DFT results

YCo₃B₂ (P6/mmm) | r2SCAN0 | volume: 11 Å³/atom; vs experimental value: volume = 11.11 Å³/atom (diffraction)
B3 BeS | BEEF-vdW | volume: 15 Å³/atom
spessartine (Mn₃Al₂Si₃O₁₂) | GGA-PBEsol | volume: 10 Å³/atom; vs experimental value: volume = 9.77 Å³/atom (103 K, diffraction)
monoclinic TaNi₃ | r2SCANh | volume: 12 Å³/atom; vs experimental value: TaNi3 (Pmmn): volume = 12.22 Å³/atom (diffraction)